| compound | space group | case | experimental value | method | remark | result |
|---|---|---|---|---|---|---|
| NaAgCdSiO4 | I-4 | - | - | DFT-PBEsol | - | bulk modulus K 93 GPa |
| SrCo3Al2 | #191 | - | - | DFT-HSE06 | doubtful | V/N 18 Å³/atom |
| Fe5Ge | #12 | - | - | DFT-HSE06 | - | computed band gap 0.0 eV |
| Nb2CrMn | #225 | on the lattice of Nb2CrRu | - | r2SCAN+rVV10 | - | net magnetization 0.2 μ_B/atom |
| Ba2ZnSeO6 | Fm-3m | - | - | DFT-PBEsol | - | bulk modulus K 134 GPa |
| BaAs2N | C2/m | - | - | DFT-r2SCAN | - | average DOS within approximately ±0.2 eV of the Fermi level 0.040 states/eV per atom |
| In2Hf2O7 | #12 | - | - | GW (G₀W₀@r2SCAN) | - | computed direct gap Eg,dir 4.372 eV |
| rhombohedral lanthanum ferrite | #167 | - | LaFeO3 (orthorhombic perovskite, Pbnm setting, Pnma): density = 6.656 g/cm³ (X-ray density) | DFT-r2SCAN | - | unit-cell parameter a 5.611 angstrom; c 13.44 angstrom; crystal density 6.599 g/cm^3; mean nearest-neighbour distance 2.088 angstrom; mean La–neighbor distance (9 nearest neighbors) 2.662 angstrom |
| rock salt zirconium nitride | - | -1.5% biaxial strain in the (111) plane | ZrN (Fm-3m): plasma energy = 7.35 eV (film, 295 K, Drude-Lorentz fit to published optical spectra), plasma energy = 7.66 eV (film, 295 K, Drude-Lorentz fit to published optical spectra), plasma energy = 8.08 eV (film, Drude-Lorentz fit to a published dielectric function) | DFT-r2SCAN | - | average DOS within approximately ±0.2 eV of the Fermi level 0.315 states/eV per atom; average band velocity magnitude at EF 10.39 10⁵ m/s; isotropically averaged Drude plasma energy 8.832 eV; unscreened plasma energy in the basal plane 8.844 eV; free-carrier plasma energy in the c direction 8.810 eV; ρ × λ (directional average) 6.865 10⁻¹⁶ Ω m² |
| WRu | Pm-3m | - | WRu (phase not stated): band gap = 0 eV (a metal, no gap) | PBEsol+DMFT | - | computed band gap 0.0 eV |
| Nb3Mo4 | R-3m | - | - | DFT (LDA) | - | average DOS within approximately ±0.2 eV of the Fermi level 0.529 states/eV per atom |
| ordered Sr0.5Ca0.5O | #141 | - | - | optB88-vdW | - | elastic stiffness coefficient c33 210.8 GPa; elastic stiffness coefficient c44 65.64 GPa; VRH Poisson's ratio 0.224; longitudinal acoustic velocity (polycrystalline average) 6.796 km s⁻¹; polycrystalline transverse sound velocity 4.055 km s⁻¹; θD^el 533.9 K |
| VAu3 | #166 | - | - | PBEsol+SOC | - | average DOS within approximately ±0.4 eV of the Fermi level 1.003 states/eV per atom; maximum local spin moment 2.456 μ_B; highest atom-resolved orbital moment mL in absolute value 0.055 μ_B |
| MnRh2Ga | #225 | -0.75% uniaxial strain along [001] | - | LDA+SOC | - | net magnetization 1.0 μ_B/atom |
| Fe3CuNi2Ge2 | #69 | - | - | PBEsol+DMFT | - | largest persistent d-electron local moment in the paramagnet 1.809 μ_B; max. instantaneous d moment 2.318 μ_B |
| Ta2Li | #11 | on the lattice of Ta2Cu | - | DFT-HSE06 | - | average DOS within approximately ±0.2 eV of the Fermi level 0.766 states/eV per atom |
| Cd2OSe | #156 | at 1 GPa | - | N12 | without LO-TO splitting | highest Γ-point phonon frequency 413 1/cm |
| Ca2RuRhN2 | #47 | - | - | r2SCAN+SOC | - | average DOS within approximately ±0.4 eV of the Fermi level 0.462 states/eV per atom |
| rock-salt YN | Fm-3m | +3% uniaxial strain along [001], other dimensions held | - | optB88-vdW | - | strain energy per atom 11.86 meV atom⁻¹; stress along the uniaxial loading direction (positive for tension) 8.330 GPa |
| Sc4Al3N7 | R3m | - | - | DFT-PBEsol | doubtful: the gap is so narrow that the bands may be inverted | reciprocal of the direction-averaged inverse hole effective mass 0.445 mₑ |
| CsCdInBr2Cl4 | #5 | on the lattice of CsZnInBr2Cl4 | - | DFT-r2SCAN | - | lowest ω_opt(Γ) (< 0 if imaginary) 36.22 1/cm; direction-averaged optical dielectric constant 2.824; n_avg (long-wavelength limit, mean over directions) 1.681 |
| Na2Li2CaP2 | #166 | on the lattice of Na2Li2SrP2 | - | PET-OMAD-S (machine-learned potential) | without LO-TO splitting | highest Γ-point phonon frequency 383 1/cm |
| Ti2TaGe3 | Pmmm | - | - | DFT-r2SCAN | - | V/N 16 Å³/atom |
| CdHg2ZnTe4 | P3m1 | - | - | DFT-PBEsol | - | bulk modulus K 43 GPa |
| CoNi2Ga | #123 | -1% uniaxial strain along [001] | - | DFT-r2SCAN | without LO-TO splitting | highest Γ-point phonon frequency 282 1/cm |
| Ga4Al2P3As3 | #115 | +3% uniaxial strain along [100] | - | PET-OMat-S (machine-learned potential) | - | strain energy per atom 6.569 meV atom⁻¹; stress along the uniaxial loading direction (positive for tension) 3.125 GPa |
| HfCoCuSi2 | #119 | - | - | TM | - | average DOS within approximately ±0.2 eV of the Fermi level 0.651 states/eV per atom |
| dititanium carbide | #162 | on the lattice of W2C | - | DFT-r2SCAN | - | average DOS within approximately ±0.2 eV of the Fermi level 1.022 states/eV per atom |
| Cs5RbAu4I2 | #12 | - | - | DFT-r2SCAN | - | computed band gap 3.1 eV |
| CSi3 | #42 | - | - | DFT-r2SCAN | - | average DOS within approximately ±0.2 eV of the Fermi level 0.072 states/eV per atom |
| LaCoCd5 | #123 | - | - | DFT-r2SCAN | doubtful: the run may have ended in a false, metastable or unconverged electronic or spin state | lowest ω_opt(Γ) (< 0 if imaginary) -29.08 1/cm |
| AsSeCl | #11 | - | - | MACE-MPA-0+D3(BJ) (machine-learned potential) | - | V/N 25 Å³/atom |